Q: What does PET-OMat-S (machine-learned potential) give for WAlO$_4$ in C2/m, no. 12 (remark: doubtful)?
A: The atomic volume is 10.6 A^3/atom.
Measurements on it find a volume of 9.78 Å³/atom (diffraction).

Task: estimate the r²SCAN result for Zn$_5$Tl$_2$S$_8$ in I$\bar{4}$m2, no. 119.
Answer: electron band mass 0.16 m₀

Q: What does DFT-LDA give for CoGe2 in Pnnm?
A: The electronic density of states near the Fermi level (within about 0.2 eV) is 0.553 states/eV per atom.

Task: estimate the r²SCAN result for Te3SeO12 in P2.
Answer: atomic volume 12.3 A^3/atom

Task: estimate the GGA-PBEsol result for Ta$_4$Nb$_4$Ni$_3$Pd in I4mm, no. 107.
Answer: atomic volume 15.5 A^3/atom

Q: What does HSE give for Sr2PtPd in Fm-3m (remark: doubtful: it includes the strain energy of another functional's geometry)?
A: The formation energy from the elements is -0.71 eV/atom.

Task: estimate the PET-OMat-S (machine-learned potential) result for KRhSe$_2$ in R$\bar{3}$m, no. 166 (remark: without LO-TO splitting).
Answer: ω$_{max}$(Γ) 221 1/cm

Q: What does DFT-LDA give for Hf2SSe2Te in P3m1 (remark: doubtful: it includes the strain energy of another functional's geometry)?
A: The formation energy from the elements is -1.27 eV/atom.

Q: What does r2SCAN+rVV10 give for In4AlP4Sb in Imm2 (+0.75% uniaxial strain along [010])?
A: The strain-induced change in total energy is 0.412 meV atom⁻¹ and the uniaxial normal stress (compression negative) is 0.674 GPa.

Q: What does GGA-PBEsol give for VBiO$_5$ in C2/c, no. 15 (remark: doubtful)?
A: The ε(0) is 14.1.

Q: What does GGA-PBEsol give for Fe$_5$CoTe$_6$ in R$\bar{3}$, no. 148 (remark: doubtful)?
A: The electronic density of states near the Fermi level (within about 0.4 eV) is 0.906 states/eV per atom, the electron spin polarization in an energy window around E$_F$ is -15.18 %, the G$_{VRH}$ is 58.77 GPa, the modulus of elasticity (Hill average) is 148.3 GPa, the highest phonon frequency at q = 0 for the cell used in the calculation is 238.6 1/cm and the maximum spin magnetic moment on a single atom is 1.889 μ_B.

Q: What does HSE give for Ti2NbZn3 in P4/mmm (remark: doubtful: it includes the strain energy of another functional's geometry)?
A: The formation energy from the elements is -0.13 eV/atom.

Task: estimate the r²SCAN result for ε1-Cu$_3$Ge in Pmmn, no. 59 (-1.5% biaxial strain in the (001) plane).
Answer: softest optical mode frequency at q = 0 (negative if unstable) 96.33 1/cm

Task: estimate the DD-r2SCANH result for Cs3Bi2Br9 in P-3m1 (+3% biaxial strain in the (0001) plane).
Answer: calculated band gap 4.39 eV
Experimentally, unstrained Cs3Bi2Br9 (layered vacancy-ordered perovskite, P-3m1) has an optical gap of 2.46 eV (powder, UV-vis reflectance).

Task: estimate the HSE result for BiBr$_3$ in C2/m, no. 12 (-0.5% biaxial strain in the (001) plane).
Answer: calculated min. direct gap 3.489 eV

Q: What does GGA-PBEsol give for AlRhPdZn in F-43m?
A: The atomic volume is 13.4 A^3/atom.

Q: What does HSE give for Hf$_2$Ir in I4/mmm, no. 139?
A: The atomic volume is 18.7 A^3/atom.

Task: estimate the r²SCAN result for Si$_4$C$_3$Ge in P$\bar{4}$3m, no. 215 (at 1.5 GPa).
Answer: a-axis lattice constant 4.646 Å, ρ$_{calc}$ 3.660 g/cc, average nearest-neighbor distance 1.988 Å, shortest Ge–X distance (X in the first shell) 2.190 Å, maximum first-shell bond length around germanium 2.190 Å and relative volume change -0.892 %

Task: estimate the r²SCAN result for WNi3Ga2 in P4/mmm.
Answer: ρ$_{calc}$ 11.27 g/cc, average nearest-neighbor distance 2.513 Å, a-axis lattice constant 2.728 Å, cell parameter along the c axis 9.887 Å and mean bond length between the Ga site and its 12 nearest neighbours 2.570 Å

Task: estimate the LDA (VWN) result for face-centered cubic Ru.
Answer: electronic density of states near the Fermi level (within about 0.2 eV) 1.062 states/eV per atom and ⟨v$_F$⟩ 6.910 10⁵ m/s

Task: estimate the HISS result for NbNi$_2$Cu in P4/mmm, no. 123 (on the lattice of NbIr2Cu) (remark: doubtful).
Answer: softest optical mode frequency at q = 0 (negative if unstable) 135.0 1/cm

Q: What does r²SCAN give for Pb$_4$ZnCuO$_6$ in C2/m, no. 12?
A: The softest optical mode frequency at q = 0 (negative if unstable) is -185.5 1/cm.

Task: estimate the DD-RSH-CAM result for Sn$_2$ZnO$_3$ in P2$_1$/m, no. 11.
Answer: calculated band gap 2.96 eV

Q: What does rSCAN give for GaAl3N4 in P-4m2 (-1.2% biaxial strain in the (001) plane)?
A: The strain-induced change in total energy is 2.647 meV atom⁻¹ and the mean biaxial stress (tension positive) is -3.594 GPa.